First-principles data

Cu3Te4Cl4 in #64 / r2SCAN+rVV10 / volume 26 Å³ per atom
Ca3IrO6 in R-3 / DFT-r2SCAN / net moment 0.0 μB per atom
MnZrO3 in #161 / DFT-r2SCAN / largest altermagnetic splitting 0.05 eV / mean altermagnetic splitting 0.009 eV / lead of the best altermagnetic order over the best other 10.5 meV per magnetic atom
ReTeS in #216, (100) surface plane / r2SCAN+rVV10 / surface energy 0.8 J/m²
ZrNiSi in Pnma, (201) surface, no spin / DFT-r2SCAN / work function 3.8 eV
YAuF6 in #84 / DFT-r2SCAN / volume 21 Å³ per atom
CaSnN2 in #122 / r2SCAN+rVV10 / calculated least direct gap 1.67 eV [experiment: CaSnN2 (R-3m): band gap 2.3 eV (UV-vis diffuse reflectance)]
MnTiTe2 in #164 / DFT-r2SCAN / bulk modulus 56 GPa
CaCd2Cl6 in Pnnm / DFT-r2SCAN / net moment 0.0 μB per atom
rhenium selenide sulfide in #2 / r2SCAN+rVV10 / density 8.39 g/cm³ / energy above competing phases 26 meV/atom / cohesive energy 5.14 eV/atom
ZrNb3Fe8 in #156 / DFT-PBEsol / volume 13 Å³ per atom
Mg2NbN3 in #87 / DFT-r2SCAN / net moment 0.0 μB per atom